- orthorhombic uranyl oxide (UO₃) (space group P2₁2₁2₁, #19): HSE06 volume 13.8 Å³/atom [expt.: UO3 (Pm-3m): volume = 17.82 Å³/atom (diffraction)]
- monoclinic S6 Se1 Te1 W4 (space group Pm, #6): optB88-vdW volume 19.8 Å³/atom